Computed values

formula, space group, case, method, remark, result, measured
orthorhombic potassium thioantimonate, -, -, revPBE+D3, -, average volume per atom 27.9 Å³/atom, volume 29.12 Å³/atom (diffraction)
chalcopyrite copper gallium sulfide, -, -, r2SCANh, -, heat of formation -0.76 eV/atom, -
Th3Si2, P4/mbm, -, PBE, -, heat of formation -0.66 eV/atom, formation enthalpy -279.6 kJ/mol (298 K)
gadolinium gallium garnet (Gd3Ga5O12), Ia-3d, -, revPBE, -, bulk modulus B 141 GPa, bulk modulus 169 GPa (X-ray diffraction in a diamond-anvil cell to 10.2 GPa)
silver tantalate (AgTaO3), R3c, -, r2SCAN, -, heat of formation -2.23 eV/atom, -
green phase BaTm2CuO5, -, -, r2SCAN0, 4f levels left out, computed direct gap Eg^dir 5.28 eV, -
Pb5Ge3O11, P3, -, rVV10, -, heat of formation -1.53 eV/atom, -
SeCl4, C2/c, -, B3LYP, it relaxed far from the starting structure, heat of formation -0.29 eV/atom, formation enthalpy -45.1 kcal/mol (298 K)
vaesite (nickel disulfide), -, -, HSE06, -, heat of formation -0.62 eV/atom, formation enthalpy -34 kcal/mol (298 K)
CaZnOS, P63mc, -, PBE, -, unit-cell edge length a 3.775 angstrom; c-axis length 11.487 angstrom, a = 3.757 Å (hexagonal)
AlB2-type MnB2, P6/mmm, -, r2SCAN, -, heat of formation -0.33 eV/atom, "formation enthalpy -94.1 kJ/mol (hexagonal, 298.15 K)"
skutterudite LaRu4P12, -, -, r2SCAN, -, average volume per atom 15.5 Å³/atom, -
barium magnesium tantalate (Ba3MgTa2O9), P-3m1, -, r2SCAN, -, unit-cell edge length a 5.779 angstrom, "a = 5.782, c = 7.067 Å (trigonal)"
trigonal Te, P3121, -, BLYP, -, unit-cell edge length a 5.234 angstrom; c-axis length 5.914 angstrom, "a = 4.45, c = 5.91 Å (298 K)"
Ag2MoO4, Fd-3m, -, revPBE+D3, D3 may have made this false; the highest polar mode's, ωTO(Γ) 767 1/cm, -
monoclinic TaNi3, -, -, "PET-OMATPES (a learned potential that was trained on r2SCAN), at its own relaxed structure and not DFT's", -, heat of formation -0.33 eV/atom, -
V5Ge3, I4/mcm, -, SCAN, -, average volume per atom 13.6 Å³/atom, V5Ge3 (P63/mcm): volume 14.23 Å³/atom (diffraction)
yttrium chloride (YCl3), C2/m, -, SCAN, -, computed bandgap energy 5.26 eV, -
YBCO (Ba2YCu3O7), -, -, revPBE+D3, -, bulk modulus B 117 GPa, "bulk modulus 103 GPa (oxygen-deficient O7-δ, high-pressure X-ray diffraction)"
MoPt, Pmma, -, r2SCAN, -, cell length b 2.730 angstrom, "a = 4.475, b = 2.729, c = 4.914 Å (on the paper's own axes)"
CuFeSe2, P-42m, on the r2SCAN structure, PBE0, -, computed direct gap Eg^dir 2.28 eV, -
chalcopyrite copper gallium telluride, -, r2SCAN+rVV10 optimized structure, B3LYP, -, computed bandgap energy 1.57 eV, band gap 1.2 eV
ilmenite magnesium titanate, -, -, vdW-DF2, -, bulk modulus B 152 GPa, "bulk modulus 161 GPa (single crystal, high-pressure single-crystal X-ray diffraction)"
orthorhombic zinc monoantimonide, -, -, r2SCAN, -, average volume per atom 24.4 Å³/atom, volume 24.41 Å³/atom (diffraction)